At the r²SCAN level, the magnesium cadmium mercury selenide Mg$_{2}$CdHgSe$_{4}$ (space group Pm) (ε$_{biax}$ = +1% in the (100) plane) shows a lattice parameter along the a axis of 7.284 Å, a b-axis length of 4.480 Å, a unit-cell parameter c of 7.449 Å, a D$_{calc}$ of 4.818 g/cm³, an average nearest-neighbour interatomic distance of 2.604 Å and a shortest Hg–neighbor distance in the first coordination shell of 2.646 Å. At the r²SCAN level, Y$_{4}$Ge$_{2}$N (space group I4/mmm) shows a lattice parameter along the a axis of 4.576 Å, a unit-cell parameter c of 15.26 Å, a D$_{calc}$ of 5.351 g/cm³ and an average nearest-neighbour interatomic distance of 2.558 Å. At the r2SCAN+rVV10 level, the cadmium tin iodide CdSn$_{2}$I$_{6}$ (space group C2/m) (uniaxially strained by -0.5% along [100]) shows a lattice parameter along the a axis of 15.94 Å, a b-axis length of 4.391 Å, a unit-cell parameter c of 10.38 Å, a D$_{calc}$ of 5.234 g/cm³, an average nearest-neighbour interatomic distance of 3.078 Å and a shortest Cd–neighbor distance in the first coordination shell of 3.003 Å. According to r²SCAN, the indium gallium aluminum arsenide In$_{2}$Ga$_{2}$AlAs$_{5}$ (space group R3m) has a lattice parameter along the a axis of 4.133 Å, a unit-cell parameter c of 50.75 Å, a D$_{calc}$ of 5.113 g/cm³ and an average nearest-neighbour interatomic distance of 2.488 Å. At the HSE level, the cadmium mercury zinc sulfide CdHgZn$_{2}$S$_{4}$ (space group P$\bar{4}$2m) shows a lattice parameter along the a axis of 5.629 Å, a unit-cell parameter c of 5.724 Å, a D$_{calc}$ of 5.237 g/cm³, an average nearest-neighbour interatomic distance of 2.412 Å, a shortest S–neighbor distance in the first coordination shell of 2.369 Å and a longest center-to-vertex distance in the S coordination polyhedron of 2.547 Å. At the r²SCAN level, β-Y2Si2O7 (space group C2/m) (-2% biaxial strain in the (001) plane) shows a lattice parameter along the a axis of 6.746 Å, a b-axis length of 8.811 Å, a unit-cell parameter c of 4.832 Å, a D$_{calc}$ of 4.079 g/cm³, an average nearest-neighbour interatomic distance of 1.734 Å and a shortest Y–neighbor distance in the first coordination shell of 2.226 Å. Experiment gives Y2Si2O7 (C2/m) a = 6.873, b = 8.97, c = 4.718 Å (298 K, on the paper's own axes). Experiment gives unstrained Y2Si2O7 (β, C2/m) a density of 4.02 g/cm³ (theoretical (X-ray) density). At the r²SCAN level, Sn$_{3}$Si$_{4}$C$_{3}$ (space group Cm) shows a lattice parameter along the a axis of 20.27 Å, a b-axis length of 3.291 Å, a unit-cell parameter c of 5.077 Å, a D$_{calc}$ of 5.093 g/cm³, an average nearest-neighbour interatomic distance of 2.083 Å and a β angle of the conventional unit cell of 103.8 °. At the r²SCAN level, the W-Pt compound WPt$_{5}$ (space group P$\bar{6}$2m) (uniaxially strained by +1% along [1$\bar{1}$00]) shows a lattice parameter along the a axis of 4.847 Å, a unit-cell parameter c of 4.546 Å, a D$_{calc}$ of 20.96 g/cm³, an average nearest-neighbour interatomic distance of 2.751 Å, a shortest W–neighbor distance in the first coordination shell of 2.768 Å and a longest center-to-vertex distance in the W coordination polyhedron of 2.811 Å. According to r²SCAN, the strontium aluminum sulfide SrAl$_{2}$S$_{4}$ (space group I422) has a lattice parameter along the a axis of 7.494 Å, a unit-cell parameter c of 5.895 Å, a D$_{calc}$ of 2.707 g/cm³, an average nearest-neighbour interatomic distance of 2.390 Å, a shortest Sr–neighbor distance in the first coordination shell of 3.174 Å and a longest center-to-vertex distance in the Sr coordination polyhedron of 3.174 Å. According to r²SCAN, the silver copper vanadium selenide AgCu$_{2}$VSe$_{4}$ (space group P$\bar{4}$2m) has a lattice parameter along the a axis of 5.614 Å, a unit-cell parameter c of 6.081 Å, a D$_{calc}$ of 5.213 g/cm³ and an average nearest-neighbour interatomic distance of 2.396 Å. According to r²SCAN, Ca2AuO2Br (space group R-3m) (-4.5% biaxial strain in the (0001) plane) has a lattice parameter along the a axis of 3.626 Å, a unit-cell parameter c of 29.48 Å, a D$_{calc}$ of 5.773 g/cm³, an average nearest-neighbour interatomic distance of 2.251 Å, a shortest O–neighbor distance in the first coordination shell of 2.018 Å and a longest center-to-vertex distance in the O coordination polyhedron of 2.192 Å. At the HSE level, defect chalcopyrite MnGa$_{2}$Se$_{4}$ (ε$_{biax}$ = -2.4% in the (001) plane) shows a lattice parameter along the a axis of 5.610 Å, a unit-cell parameter c of 11.12 Å, a D$_{calc}$ of 4.841 g/cm³, an average nearest-neighbour interatomic distance of 2.437 Å, a shortest Se–neighbor distance in the first coordination shell of 2.418 Å and a longest center-to-vertex distance in the Se coordination polyhedron of 2.550 Å. Measurements on unstrained MnGa2Se4 (defect chalcopyrite, I-4) find a = 5.677, c = 10.761 Å.